Computed values

| Formula | Symmetry | Method | Theoretical energy gap [eV] | experiment |
|---|---|---|---|---|
| Be₂GeO₄ | I-4 | HSE | 6.12 | - |
| Sr₃C₆F₅ | P-6m2 | r²SCAN | 0.00 | - |
| chromium trihydride | R-3c | r²SCAN | 2.01 | - |
| InSb₃O₆ | P2₁/c | HSE | 2.54 | - |
| niobium oxynitride | Pca2₁ | DD-RSH-CAM with spin-orbit coupling | 2.37 | NbON (P21/c): optical gap = 2.1 eV (at an unstated temperature, on a film) |
| Zn₂GeSiAs₄ | Pc | HSE | 1.35 | - |
| SbSeS₅ | P1 | HSE | 2.38 | - |
| silver cyanate | P2₁/m | HSE | 4.43 | - |
| Ca₂InO(OH)₃ | P3m1 | r²SCAN | 0.00 | - |
| TiTa₄Ge₃ | I4/mcm | r²SCAN | 0.00 | - |
| ScInSeS | R3m | HSE06+D3 | 0.51 | - |
| GeRe₂O₆ | Pbcn | HSE | 1.55 | - |